First-principles data

DD-PBE0 run on keatite (O2Si) finished: theoretical largest E_g near the Fermi energy = 10.41 eV, theoretical gap between the highest occupied and lowest unoccupied levels = 10.41 eV [experiment: O2Si (phase not stated): band gap 9.0 eV (300 K)]
B3PW91 run on zircon-type O4ScV (space group I41/amd), substitutional hafnium impurity at the vanadium site, 1 in 8 finished: theoretical largest E_g near the Fermi energy = 3.583 eV, theoretical gap between the highest occupied and lowest unoccupied levels = 0.806 eV, total magnetization of the cell = 1 μB, largest on-site spin moment = 0.168 μB [experiment: undoped O4ScV (I41/amd): optical gap 3.49 eV (77 K, lowest band of the luminescence excitation spectrum)]
WC run on tetragonal CaO4W (space group I41/a), substitutional manganese impurity at the calcium site, 1 in 8 finished: theoretical largest E_g near the Fermi energy = 3.392 eV, theoretical gap between the highest occupied and lowest unoccupied levels = 3.392 eV
HSE06 run on Sr2ZnNSb (space group P21/m), Cd substituting for Zn, 1 in 8 finished: theoretical largest E_g near the Fermi energy = 1.021 eV, theoretical gap between the highest occupied and lowest unoccupied levels = 1.021 eV
HSE06 run on trigonal CdMgO6Zn4 (space group P3) finished: theoretical largest E_g near the Fermi energy = 2.576 eV, theoretical gap between the highest occupied and lowest unoccupied levels = 2.576 eV
LDA run on orthorhombic Ag2BiCs4P (space group Amm2), neutral bismuth on the silver site, 32-atom cell finished: theoretical largest E_g near the Fermi energy = 0.370 eV, theoretical gap between the highest occupied and lowest unoccupied levels = 0.370 eV
r2SCAN run on orthorhombic C2CsI3N2 (space group Pmmn), substitutional silicon impurity at the nitrogen site, 1 in 8 (remark: doubtful) finished: theoretical largest E_g near the Fermi energy = 2.052 eV, theoretical gap between the highest occupied and lowest unoccupied levels = 0.334 eV
HSE06 run on rhombohedral Ca3O6Ru (space group R-3), substitutional sulfur impurity at the oxygen site (site 2 of 2), 1 in 24 (remark: doubtful: the cell isn't fully relaxed) finished: theoretical largest E_g near the Fermi energy = 1.124 eV, theoretical gap between the highest occupied and lowest unoccupied levels = 1.124 eV, total magnetization of the cell = 8 μB, largest on-site spin moment = 1.813 μB
HSE06 run on breyite (CaSiO3) (space group P-1), Y substituting for Ca (site 1 of 3), 1 in 6 finished: theoretical largest E_g near the Fermi energy = 6.179 eV, theoretical gap between the highest occupied and lowest unoccupied levels = 0.000 eV
r2SCAN run on tetragonal AsIn6P5 (space group P-4m2), substitutional silicon impurity at the phosphorus site (site 3 of 3), 1 in 10 finished: theoretical largest E_g near the Fermi energy = 0.701 eV, theoretical gap between the highest occupied and lowest unoccupied levels = 0.000 eV
r2SCAN run on Ga2AlAs3 (space group C2221), Si substituting for Ga (site 1 of 2), 1 in 8 finished: theoretical largest E_g near the Fermi energy = 1.136 eV, theoretical gap between the highest occupied and lowest unoccupied levels = 0.000 eV
r2SCAN run on monoclinic GeIn2O7Si (space group Cm), substitutional scandium impurity at the indium site, 1 in 6 finished: theoretical largest E_g near the Fermi energy = 3.454 eV, theoretical gap between the highest occupied and lowest unoccupied levels = 3.454 eV
PBE0 run on tetragonal Br6Cs2TiTl (space group I4/mmm), substitutional selenium impurity at the bromine site, 1 in 18 (remark: doubtful) finished: theoretical largest E_g near the Fermi energy = 3.087 eV
ωB97X run on orthorhombic As2GeRb2 (space group Ibam), substitutional antimony impurity at the arsenic site, 1 in 12 finished: theoretical largest E_g near the Fermi energy = 5.456 eV, theoretical gap between the highest occupied and lowest unoccupied levels = 5.456 eV
GW (G0W0 from r²SCAN) run on tetragonal BaO2 (space group I4/mmm) finished: theoretical largest E_g near the Fermi energy = 3.991 eV, theoretical gap between the highest occupied and lowest unoccupied levels = 3.991 eV
DD-r²SCANH run on Cd8S3Se5 (space group P3m1), neutral Se vacancy (site 1 of 5), 48-atom cell finished: theoretical largest E_g near the Fermi energy = 2.149 eV, theoretical gap between the highest occupied and lowest unoccupied levels = 2.149 eV
HSE06 run on monoclinic Al2Ga5P4Sb3 (space group Cm) finished: theoretical largest E_g near the Fermi energy = 0.234 eV, theoretical gap between the highest occupied and lowest unoccupied levels = 0.234 eV
HSE06 run on orthorhombic ordered PbS0.75Se0.25 (space group Cmmm) finished: theoretical largest E_g near the Fermi energy = 0.771 eV, theoretical gap between the highest occupied and lowest unoccupied levels = 0.771 eV
HISS run on tetragonal GeS2 (space group I-42d), substitutional tellurium impurity at the sulfur site, 12.5% Te finished: theoretical largest E_g near the Fermi energy = 3.121 eV, theoretical gap between the highest occupied and lowest unoccupied levels = 3.121 eV [experiment: undoped GeS2 (amorphous, glass): optical gap 3.2 eV (approximate)]
HSE06 run on Rb2NbSeCl5 (space group I4mm), neutral Rb vacancy, 36-atom cell finished: theoretical largest E_g near the Fermi energy = 2.416 eV, theoretical gap between the highest occupied and lowest unoccupied levels = 0.000 eV
HSE06 run on rhombohedral Cl6SnZr (space group R-3), substitutional aluminum impurity at the tin site, 1 in 4 finished: theoretical largest E_g near the Fermi energy = 3.149 eV, theoretical gap between the highest occupied and lowest unoccupied levels = 0.000 eV, total magnetization of the cell = 1 μB, largest on-site spin moment = 0.208 μB
HSE06 run on tetragonal BIn2P3 (space group I-4m2), substitutional iron impurity at the indium site, 1 in 10 finished: theoretical largest E_g near the Fermi energy = 0.584 eV, theoretical gap between the highest occupied and lowest unoccupied levels = 0.584 eV, largest on-site spin moment = 1.860 μB
PBEsol+D3 run on tetragonal Cd2Mg3Te6Zn (space group P-4m2), neutral zinc on the magnesium site (site 2 of 2), 48-atom cell finished: theoretical largest E_g near the Fermi energy = 1.444 eV, theoretical gap between the highest occupied and lowest unoccupied levels = 1.444 eV
HSE06 run on trigonal MoSe2Te4W2 (space group P3m1), neutral vacancy on the tellurium sublattice (site 1 of 4), 36-atom cell finished: theoretical largest E_g near the Fermi energy = 0.572 eV, theoretical gap between the highest occupied and lowest unoccupied levels = 0.572 eV
DSH run on monoclinic FeNaO8Se2 (space group C2/m), substitutional fluorine impurity at the oxygen site (site 3 of 3), 1 in 24 (remark: doubtful) finished: theoretical largest E_g near the Fermi energy = 2.769 eV
HSE06 run on monoclinic ordered In0.125Ga0.875P0.75Sb0.25 (space group Pm), substitutional tellurium impurity at the antimony site (next to 3 Ga and 1 In), 1 in 4 finished: theoretical largest E_g near the Fermi energy = 1.002 eV, theoretical gap between the highest occupied and lowest unoccupied levels = 0.000 eV
DD-r²SCANH run on MgCu2SiS4 (space group Pmn21), Ta substituting for Mg, 1 in 4 (remark: doubtful) finished: theoretical largest E_g near the Fermi energy = 1.400 eV [experiment: undoped MgCu2SiS4 (Pmn21): band gap 3.2 eV (powder, UV/Vis/NIR diffuse reflectance)]
HSE06 run on tetragonal AlBiO6Sr2 (space group I4/m) finished: theoretical largest E_g near the Fermi energy = 2.565 eV, theoretical gap between the highest occupied and lowest unoccupied levels = 2.311 eV
TPSSh run on perovskite CrO3Yb, substitutional sulfur impurity at the oxygen site (5-fold site), 1 in 24 (remark: 4f levels left out; 4f moments left out) finished: theoretical largest E_g near the Fermi energy = 2.590 eV, theoretical gap between the highest occupied and lowest unoccupied levels = 2.590 eV, total magnetization of the cell = 24 μB, largest on-site spin moment = 2.797 μB
HSE06 run on cubic BeCd3Te4 (space group P-43m) finished: theoretical largest E_g near the Fermi energy = 2.032 eV, theoretical gap between the highest occupied and lowest unoccupied levels = 2.032 eV
HSE06 run on In6AlP2As5 (space group R3m) finished: theoretical largest E_g near the Fermi energy = 0.861 eV, theoretical gap between the highest occupied and lowest unoccupied levels = 0.861 eV
HSE06 run on monoclinic ordered Hg0.125Zn0.875S0.875Te0.125 (space group Pm), substitutional silver impurity at the zinc site (site 7 of 7), 1 in 14 (remark: doubtful) finished: theoretical largest E_g near the Fermi energy = 0.772 eV, total magnetization of the cell = 0.000 μB, largest on-site spin moment = 0.000 μB